Task: estimate the revPBE+D3 result for zinc-blende BeSe [F-43m].
Answer: atomic volume 16.3 Å^3/atom

Q: What does RPBE, under hydrostatic pressure give for siderite (FeCO3) [R-3c]?
A: The bulk modulus is 76 GPa.
Experiment gives it a bulk modulus of 117 GPa (calcite structure, powder, 300 K, high-pressure XRD).

Task: estimate the OFR2 result for Na [Im-3m].
Answer: unit-cell edge length a 4.145 angstrom
Experiment gives it a = 4.28 Å (bcc, 298 K).

Task: estimate the BEEF-vdW result for LuPd3 [Pm-3m].
Answer: atomic volume 17.5 Å^3/atom
Experiment gives it a volume of 16.43 Å³/atom (diffraction).

Task: estimate the r2SCAN+D3 result for C15 LaPt2.
Answer: atomic volume 19.6 Å^3/atom
When it is measured, the volume is 19.58 Å³/atom (diffraction).

Q: What does r2SCAN+D3 give for Cs2CuCl4 [Pnma, No. 62]?
A: The magnetic moment is 0.14 μB/atom.
Measurements on Cs2CuCl4 (I4/mmm) find a saturation moment per atom of 0.1457 μB (along c, 2 K, magnetometry).

Task: estimate the HSE06 hybrid DFT result for dysprosium gallium garnet (Dy3Ga5O12).
Answer: atomic volume 11.6 Å^3/atom
Measurements on it find a volume of 11.65 Å³/atom (300 K, diffraction).

Q: What does revTPSS give for Ba2YCu3O7 [Pmmm, No. 47]?
A: The elastic stiffness coefficient c33 is 170 GPa, the elastic stiffness coefficient c44 is 55.3 GPa and the elastic stiffness coefficient c66 is 89.5 GPa.

Task: estimate the revPBE+D3 result for Y3Ga5O12 [Ia-3d, No. 230].
Answer: bulk modulus 159 GPa
Experiment gives Y3Ga5O12 (Ia-3d) a bulk modulus of 175 GPa (garnet, single crystal, from measured elastic constants, Brillouin scattering).

Q: What does PBE0 give for Ni2Si [Pnma, No. 62]?
A: The bulk modulus is 207 GPa.
When it is measured, the bulk modulus is 147 GPa (orthorhombic Pbnm, x-ray diffraction).

Q: What does r2SCANh give for CsSmCdSe3 [Cmcm] (on the r2SCAN+rVV10 structure) (remark: 4f levels left out)?
A: The calculated minimum direct band gap is 3.17 eV.
In experiments on it, the band gap is 2.45 eV (single crystal, (001) face).

Task: estimate the r2SCAN+D4 result for BaV2O6·H2O [P212121, No. 19].
Answer: calculated minimum direct band gap 3.56 eV

Task: estimate the HSEsol result for Li3NiCoMnO6 [C2, No. 5] (remark: the highest polar mode's).
Answer: zone-center TO phonon frequency 646 cm⁻¹

Q: What does HSE06 hybrid DFT give for rutile MgF2?
A: The calculated minimum direct band gap is 9.39 eV.
Experimentally, MgF2 (P42/mnm) has a band gap of 12.4 eV (reflectance).

Task: estimate the G0W0@HSE06 result for Rb2In2(Te4O10)(TeO3)2 [P-1, No. 2] (on the r2SCAN structure).
Answer: calculated minimum direct band gap 5.60 eV

Task: estimate the G0W0@r2SCAN result for Li2SO4·H2O [P21, No. 4] (on the r2SCAN structure).
Answer: calculated energy gap 9.80 eV